Simulation summary

1. tetragonal S2Si(110) slab [I-42d, #122], 10.0 Å thick: HSE06@PBE electron affinity 3.94 eV
2. MoNbSe4 [P-6m2, #187], Cr substitutional on Mo, 1-in-4 replacement: rev-vdW-DF2 (remark: doubtful) lattice constant a 3.367 Å, lattice constant c 12.86 Å, mean distance from the doped site to its 6 nearest neighbours 2.479 Å, change in volume per atom -0.970 %
3. Al4N6ScY [Cm, #8], C substitutional on N (next to 2 Al), 16.7% C-doped: rSCAN net spin moment of the cell 1 μB, largest spin moment on one atom 0.223 μB
4. MoS8TaW2 [P3m1, #156], neutral S-on-W antisite (site 2 of 2), pure-element reservoirs, 36-atom supercell: PBE+D3(BJ) formation energy 5.43 eV
5. ferruccite (NaBF4) [Cmcm], (001) surface, 13.7 Å film: DFT (PBE) ionization potential 9.23 eV
6. Cd5SeTe4(010) slab [R3m, #160], 4.6 Å thick: DFT (PBE) computed band gap 1.92 eV [lab value: bulk Cd5SeTe4 (alloy, F-43m): band gap 1.43 eV (photoluminescence)]
7. ErTlSeTe [R3m], (11-20) surface, 4.3 Å film: DFT (PBE) electron affinity 5.22 eV
8. tetragonal HfO2(100) slab, 7.2 Å thick: DFT (PBE) electron affinity 2.11 eV [lab value: HfO2 (phase not stated): electron affinity 2.5 eV]